First-principles data

formula  symmetry  system  method  remark  result  experiment
lithium niobate (LiNbO3)  P4mm, #99  -  GW (G0W0@LDA)  -  computed band gap 3.71 eV  LiNbO3 (R3c): band gap = 4.0 eV (approximate)
Au4NF  P-43m, #215  -  PET-MAD-S 1.6 (machine-learned potential)  -  wavenumber of the lowest-lying optical phonon at the Brillouin zone centre (negative if imaginary) 13.60 1/cm  -
AgCuPdSn  Pm, #6  -  DFT-PBEsol  -  average volume per atom 15.9 Å^3/atom  -
Sn3GeO8  Immm, #71  +1.5% uniaxial deformation along [010], cell otherwise fixed  rigid-ion Morse (force field)  -  strain energy 3.177 meV/atom; uniaxial stress (+ tensile, − compressive) 5.854 GPa  -
bismuth antimonide (BiSb)  P21/m, #11  uniaxial strain ε = -3% along [001]  DFT-PBE  -  cell parameter a 4.817 angstrom; lattice parameter b 4.447 angstrom; lattice parameter c 6.330 angstrom; theoretical density 8.106 g/cc; mean distance to the closest neighbouring atom 2.994 angstrom; min. Bi–1NN distance 3.058 angstrom  unstrained BiSb (R-3m): density = 8.392 g/cm³ (284.15 K, specific gravity of Bi-Sb alloy)
WAsBr  P3m1, #156  -  optB86b-vdW  -  formation energy from the elements 0.01 eV/atom  -
Ga5Al3As4Sb4  Cm, #8  uniaxial strain ε = +2% along [100]  DFT (LDA)  -  distance from antimony to the furthest atom in its first coordination sphere 2.675 angstrom; mean strain normal to the load axis -0.436 %  -
Cu4Al3  C2/m, #12  biaxially strained by +2% in the (001) plane  WC  -  computed band gap 0.00 eV  unstrained Cu4Al3 (monoclinic): band gap = 0 eV (metallic, no gap)
CdHgS2  P3m1, #156  biaxially strained by -3.6% in the (10-10) plane  PET-OMAD-S (machine-learned potential)  -  wavenumber of the lowest-lying optical phonon at the Brillouin zone centre (negative if imaginary) 25.87 1/cm  -
Y2In3GaN6  Cm, #8  -  DFT (LDA)  doubtful: it includes the strain energy of another functional's geometry  formation energy from the elements -0.94 eV/atom  -
LaSO  Cmce, #64  uniaxial strain ε = +0.75% along [100]  DFT-PBEsol  -  strain energy 0.370 meV/atom; uniaxial stress (+ tensile, − compressive) 0.847 GPa  -
BaLaGaO4  I4mm  +3% uniaxial strain along [001]  DFT-PBE  -  average volume per atom 14.9 Å^3/atom  unstrained BaLaGaO4 (P212121): volume = 15.42 Å³/atom (diffraction)
PbCuPF  P4/mmm, #123  -  DFT-PBEsol  -  N(E) within ~0.2 eV of EF 0.197 states/eV per atom; avg. Fermi velocity vF 10.47 10⁵ m/s  -
Ga3N2P  P3m1, #156  -  DFT-r2SCAN  -  average volume per atom 14.1 Å^3/atom  -
B2 MgAu  -  -  DFT (LDA)  -  N(E) within ~0.2 eV of EF 0.268 states/eV per atom; avg. Fermi velocity vF 13.85 10⁵ m/s  -
ZrPtS4  -  2D sheet, uniaxial strain εyy = -2%, y in-plane and ⊥ shortest lattice vector  DFT-PBEsol  without LO-TO splitting  highest phonon wavenumber at q = 0 (without LO–TO splitting) 343 1/cm  -
zirconium silicate (ZrSiO4)  P-4m2, #115  -  MACE-MPA-0 (machine-learned potential)  -  average volume per atom 10.6 Å^3/atom  ZrSiO4 (I41/amd): volume = 10.94 Å³/atom (diffraction)
NaIn5S8  F-43m, #216  -  DFT-PBEsol  doubtful  hole conductivity effective mass (directional harmonic mean) 1.112 m_0  -
Sr2HfMnO6  P4/mmm, #123  pressurized to 10 GPa  DFT-PBEsol  not the ground state  magnetization M 0.30 μB/atom  -
Al3As2Sb  P3m1  +0.5% biaxial strain in the (0001) plane  WC  -  hole conductivity effective mass (directional harmonic mean) 0.265 m_0  -
titanium aluminide (TiAl)  P-3m1, #164  -  PET-OMAD-S (machine-learned potential)  -  average volume per atom 16.4 Å^3/atom  -
LiPt7  Fm-3m, #225  -  DFT-PBE  -  N(E) within ~0.2 eV of EF 1.150 states/eV per atom  -
Hf2CSi  Pmmn, #59  -  vdW-DF  -  N(E) within ~0.2 eV of EF 0.262 states/eV per atom  -
KLi2AuO2  P1, #1  -  DFT-PBE  -  relative energy E_rel (reference: I4mm ordering) 28.29 meV/atom  -